Compound & Space group & Case & experiment & Method & Remark & Result \\
\hline
ordered Si$_{0.5}$Sn$_{0.5}$ & I2$_{1}$2$_{1}$2$_{1}$, no. 24 & - & - & rSCAN & - & computed minimum direct band gap 0.481 eV \\
ordered Sn$_{0.25}$Ge$_{0.75}$Se & P3m1, no. 156 & - & - & HSE06 & - & computed minimum direct band gap 1.277 eV \\
AgYCaSSe$_{2}$ & Cmcm, no. 63 & - & - & r²SCAN & - & computed minimum direct band gap 2.120 eV \\
SnSeS & P2/m, no. 10 & - & - & LDA (VWN) & - & computed minimum direct band gap 0.855 eV \\
RbGeSbBr$_{6}$ & P312, no. 149 & uniaxial strain ∥ [0001]: +2% & - & DD-PBE0 & - & computed minimum direct band gap 4.280 eV \\
TeO3 & R-3c & - & - & evGW@r²SCAN & - & computed minimum direct band gap 4.052 eV \\
aluminum nitride & Fm-3m, no. 225 & - & AlN (F-43m): smallest direct gap = 5.93 eV (film, spectroscopic ellipsometry) & WC & - & computed minimum direct band gap 5.541 eV \\
CaLiTeI & R3m, no. 160 & - & - & mTASK & - & computed minimum direct band gap 5.620 eV \\
BaGeTeO$_{6}$ & P-6c2, no. 188 & - & - & HSE06 & - & computed minimum direct band gap 5.228 eV \\
BiSb$_{3}$O$_{8}$ & C2, no. 5 & - & - & B3LYP & - & computed minimum direct band gap 4.324 eV \\
AlB$_{2}$N$_{2}$P & I-4m2, no. 119 & at a pressure of 20 GPa & - & r²SCAN & - & computed minimum direct band gap 1.448 eV \\
Cd$_{2}$ZnSSe$_{2}$ & P3m1, no. 156 & - & - & HSE06 & doubtful & computed minimum direct band gap 1.136 eV \\
RbAgZnS2 & C2/c & - & RbAgZnS2 (alloy, I4/mmm): band gap = 2.05 eV (UV-vis diffuse reflectance) & DD-r²SCANH+SOC & - & computed minimum direct band gap 2.792 eV \\
AgNaF$_{6}$ & R-3, no. 148 & - & - & r²SCAN+rVV10 & - & computed minimum direct band gap 1.998 eV \\
GaIn$_{3}$Te$_{2}$SeS & Cm, no. 8 & +2.25% shear, axes [001] and [010] & - & r²SCAN+rVV10 & - & computed minimum direct band gap 0.856 eV \\
ZrSSe & P2$_{1}$/m, no. 11 & under biaxial strain of +1.5% in the (100) plane, other dimensions fixed & - & r²SCAN & - & computed minimum direct band gap 1.282 eV \\
Al$_{3}$In$_{3}$P$_{2}$Sb$_{4}$ & P3m1, no. 156 & at a pressure of 6 GPa & - & HSE06 & - & computed minimum direct band gap 0.362 eV \\
Cs$_{2}$SeI$_{4}$ & I4/mmm, no. 139 & - & - & r²SCAN & - & computed minimum direct band gap 1.834 eV \\
Ag$_{4}$NaBr$_{5}$ & I4/mmm, no. 139 & -1.6% (001) biaxial strain & - & HSE06 & - & computed minimum direct band gap 3.632 eV; strain energy 2.123 meV atom⁻¹; avg. in-plane stress (+ = tension) -0.891 GPa \\
Pb2SnSTe2 & P3m1 & -0.8% biaxial strain in the (0001) plane & - & vdW-DF3-opt2 & - & computed minimum direct band gap 0.328 eV \\
Li$_{3}$SiF$_{7}$ & Cm, no. 8 & - & - & HSE06 & - & computed minimum direct band gap 9.496 eV \\
Al$_{2}$GaInP$_{4}$ & P-42m, no. 111 & - & - & RS-DDH & - & computed minimum direct band gap 2.328 eV \\
In$_{2}$AgPSe$_{2}$ & I-4m2, no. 119 & +1% (001) biaxial strain & - & HSE06 & - & computed minimum direct band gap 0.823 eV; strain energy 1.056 meV atom⁻¹; avg. in-plane stress (+ = tension) 0.613 GPa \\
ordered Sn$_{0.5}$Ge$_{0.25}$Si$_{0.25}$ & R3m, no. 160 & -3% (0001) biaxial strain & - & r²SCANh & doubtful & computed minimum direct band gap 0.707 eV \\
Al5P4As & I-4m2 & -3.6% uniaxial strain along [100], other dimensions held & - & HSE06 & - & computed minimum direct band gap 2.044 eV \\
Ga$_{2}$ZnSiAs$_{4}$ & I-42m, no. 121 & - & - & HSE06 & - & computed minimum direct band gap 1.615 eV \\
PbTlTeI & R3m, no. 160 & - & - & HSE06 & - & computed minimum direct band gap 1.578 eV \\
Al2BP3 & P3m1 & at 4.5 GPa & - & rSCAN & - & computed minimum direct band gap 1.669 eV \\
Mg$_{2}$Rb$_{2}$H$_{4}$ClF & I4/mmm, no. 139 & - & - & r²SCAN+SOC & - & computed minimum direct band gap 2.697 eV \\
ScRbO$_{2}$ & P6$_{3}$/mmc, no. 194 & at a pressure of 1.5 GPa & - & TPSSh & - & computed minimum direct band gap 5.016 eV \\
ScBiO3 & Cc & +3% biaxial strain in the (001) plane & - & r²SCAN & - & computed minimum direct band gap 3.468 eV \\
arsenic triselenide & P-3m1, no. 164 & +0.8% (0001) biaxial strain & unstrained As2Se3 (phase not stated): smallest direct gap = 2.0 eV (single crystal, 300 K, optical absorption) & r²SCAN+D3(BJ) & - & computed minimum direct band gap 0.634 eV \\